Calculated properties

Within rVV10, C12H4I4O2S4 [P-1] is found to have a volume per atom of 17 Å³/atom. When it is measured, the volume is 17.76 Å³/atom (300 K, diffraction).

HfZrNiCo [F-43m, #216] was studied in PBEsol, where its volume per atom equals 15 Å³/atom.

CePdAs2 [P4/nmm, #129] was studied in r2SCAN, where its volume per atom equals 20 Å³/atom.

VMo8 [I4/mmm] was studied in PET-OMat-S (machine-learned potential), where its volume per atom equals 16 Å³/atom.

Within SevenNet-l3i5 (machine-learned potential), PbGe3O8 [Immm, #71] is found to have a volume per atom of 11 Å³/atom.

Within CHGNet 0.3.0 (machine-learned potential), cubic perovskite SrNbO3 ((111) biaxial strain, ε = -0.8%) is found to have a volume per atom of 14 Å³/atom. Experiment gives unstrained SrNbO3 (Pnma) a volume of 13.07 Å³/atom (diffraction).

Within SevenNet-l3i5 (machine-learned potential), La5As4Bi [R-3m] is found to have a volume per atom of 31 Å³/atom.

ordered Si0.5Ge0.375Sn0.125 [Amm2, #38] (P = 1 GPa) was studied in PET-MAD-S 1.6 (machine-learned potential), where its volume per atom equals 23 Å³/atom.

Nb4Ta3Mo2 [P-3m1, #164] (P = 8 GPa) was studied in HSEsol+SOC, where its volume per atom equals 16 Å³/atom.

MgHgZn3Te5 [Imm2, #44] was studied in PET-MAD-S 1.6 (machine-learned potential), where its volume per atom equals 31 Å³/atom.

Within HSE06, Ga2Al2B3As7 [R3m, #160] ((0001) biaxial strain, ε = -1.5%) is found to have a volume per atom of 18 Å³/atom.

Cu2ZnGeSe4 [I-4] was studied in PET-OMAD-S (machine-learned potential), where its volume per atom equals 21 Å³/atom. Measurements on Cu2ZnGeSe4 (I-42m) find a volume of 21.73 Å³/atom (diffraction).

Within HSE06, Cs2UO4 (cesium monouranate) [I4/mmm, #139] is found to have a volume per atom of 21 Å³/atom.

Within r2SCAN, Hf4InSn [Cmmm, #65] is found to have a volume per atom of 22 Å³/atom.

BaLiBi [P6_3/mmc, #194] was studied in HSE06, where its volume per atom equals 33 Å³/atom.

Mn4Fe2PbAs [P-4m2, #115] was studied in PBEsol (remark: doubtful), where its volume per atom equals 12 Å³/atom.

Within PBEsol, CaCoAs2 [P4/nmm, #129] (P = 6 GPa) is found to have a volume per atom of 17 Å³/atom.

Within BEEF-vdW, AgCo5Al6 [Cmmm, #65] is found to have a volume per atom of 13 Å³/atom.

Within HSE06, La6C2SnSb [Fm-3m, #225] is found to have a volume per atom of 28 Å³/atom.

Cu2Sb-type manganese aluminum germanide ((001) biaxial strain, ε = -1.5%) was studied in PBEsol, where its volume per atom equals 14 Å³/atom. In experiments on unstrained MnAlGe (P4/nmm), the volume is 15.15 Å³/atom (diffraction).

Within SevenNet-0 (machine-learned potential), OsTlBr6 [R-3m, #166] ([11-20] axis strained uniaxially by +0.75%) is found to have a volume per atom of 35 Å³/atom.

Within r2SCAN, CrNi3 [P6_3/mmc, #194] (remark: not the ground state) is found to have a volume per atom of 11 Å³/atom.

Within PBEsol, W2Mo2CrN5 [P-6m2, #187] (ordering with P3m1 symmetry, 18% of pairs unlike) is found to have a volume per atom of 10 Å³/atom.

Within HSE06, Mg4Sc6HfZr [I4/mmm, #139] ((001) biaxial strain, ε = +1%) is found to have a volume per atom of 24 Å³/atom.

CrS (chromium monosulfide) [P6_3/mmc, #194] was studied in MACE-MPA-0 (machine-learned potential) (remark: not the ground state), where its volume per atom equals 14 Å³/atom. When it is measured, the volume is 14.81 Å³/atom (diffraction).

Within r2SCAN, VAu3 [P6_3/mmc, #194] (remark: not the ground state) is found to have a volume per atom of 17 Å³/atom.

Within PBEsol, Au2Al2SeTe3 [C2, #5] is found to have a volume per atom of 28 Å³/atom.

Within r²SCAN+SOC, Ca3BeGe6 [Pm] is found to have a volume per atom of 23 Å³/atom.

Within WC, KTlO [C2/m, #12] ([010] axis strained uniaxially by -3.6%) is found to have a volume per atom of 23 Å³/atom. Measurements on unstrained KTlO (C2/m) find a volume of 23.41 Å³/atom (diffraction).

CaPbTe2 [P4/mmm] was studied in r2SCAN, where its volume per atom equals 34 Å³/atom.

Within optB88-vdW, LaFeSi [P4/nmm, #129] ((100) biaxial strain, ε = +1.5%) is found to have a volume per atom of 20 Å³/atom.

Within HSE06, Mg4WTe3O16 [C2] (-1% biaxial strain in the (001) plane) is found to have a volume per atom of 11 Å³/atom.